First-principles data

DFT-r2SCAN gives tetragonal Mg<sub>2</sub>Pd<sub>9</sub>Zn (No. 123) a wavelength (dip in reflectance) of 510 nm and a reflectance (dip in reflectance) of 58 %.
DFT-r2SCAN predicts that cubic Zr<sub>6</sub>Ir<sub>7</sub>Al<sub>16</sub> (No. 225) has a volume of 16 Å³/atom.
DFT-r2SCAN predicts that ZrTi2Rh3 (P4/mmm) has an elastic constant (C11) of 243 GPa, an elastic constant (C12) of 164 GPa, an elastic constant (C13) of 140 GPa, an elastic constant (C33) of 320 GPa, an elastic constant (C44) of 56.3 GPa and an elastic constant (C66) of 55.8 GPa.
DFT-r2SCAN predicts that orthorhombic MgSi (No. 62) has an interband ε2 (0.5 eV) of 7.1, an interband ε2 (0.75 eV) of 14, an interband ε2 (1 eV) of 13, an interband ε2 (1.25 eV) of 14, an interband ε2 (1.5 eV) of 27 and an interband ε2 (2 eV) of 23.
DFT-r2SCAN predicts that Cu6GaO8 (Fm-3m) has a mean Bader charge (Cu) of 1.13 e, a mean Bader charge (Ga) of 1.97 e and a mean Bader charge (O) of -1.09 e.
DFT-r2SCAN gives hexagonal Hf<sub>6</sub>RuTe<sub>2</sub> (No. 189) an electrons per atom (filled shells, Te 5p) of 4.1 and a band centre from the Fermi level (filled shells, Te 5p) of -5.47 eV.
DFT-r2SCAN predicts that rocksalt NbN has a plasma frequency of 9.72 eV, a rms Fermi velocity of 9.53 ×10⁵ m/s and a resistivity times mean free path of 5.12 ×10⁻¹⁶ Ω m². In experiments on NbN (Fm-3m), the plasma energy is 8.89 eV (film, Drude-Lorentz fit to a published dielectric function).
DFT-r2SCAN gives orthorhombic NiAl<sub>2</sub>Si (No. 62) a states at the Fermi level of 0.23 per eV per atom.
DFT-r2SCAN gives tetragonal CaNiPdSi<sub>2</sub> (No. 119) a plasma frequency of 5.22 eV, a rms Fermi velocity of 5.64 ×10⁵ m/s, a resistivity times mean free path of 10.5 ×10⁻¹⁶ Ω m², a lowest plasma frequency of 5.21 eV, a highest plasma frequency of 5.25 eV and a resistivity times mean free path along best axis of 9.88 ×10⁻¹⁶ Ω m².
DFT-r2SCAN predicts that monoclinic Pd<sub>3</sub>InAl (No. 11) has an interband ε2 (0.5 eV) of 96, an interband ε2 (0.75 eV) of 51, an interband ε2 (1 eV) of 32, an interband ε2 (1.25 eV) of 28, an interband ε2 (1.5 eV) of 16 and an interband ε2 (2 eV) of 12.
DFT-r2SCAN predicts that Ba6MgPd (Amm2) has a resistivity times mean free path along worst axis of 115 ×10⁻¹⁶ Ω m² and a spin polarisation of current of -27 %.
DFT-r2SCAN predicts that monoclinic Y<sub>6</sub>AuC<sub>3</sub> (No. 11) has a formation energy of -0.5 eV/atom.
r2SCAN+U gives trigonal TlGaUCl<sub>6</sub> (No. 163) an electron mass (along c) of 30 m_e.
r2SCAN+U gives tetragonal CrRhGeO<sub>6</sub> (No. 102) an electrons per atom (filled shells, Ge 4p) of 0.9, a band centre from the Fermi level (filled shells, Ge 4p) of -5.89 eV, an electrons per atom (filled shells, O 2p) of 4.9 and a band centre from the Fermi level (filled shells, O 2p) of -3.99 eV.
r2SCAN+rVV10 predicts that AuF (P21/m) has a shear modulus of 21.7 GPa, a Young's modulus of 57.0 GPa, a Poisson ratio of 0.32, a density of 12.3 g/cm³, a hydrostatic bulk modulus of 29.9 GPa and a universal anisotropy index of 9.7.
DFT-r2SCAN gives Ti4NbN2 (R-3m) a nearest neighbours (Ti–N) of 2.06 Å and a nearest neighbours (Nb–Nb) of 2.97 Å.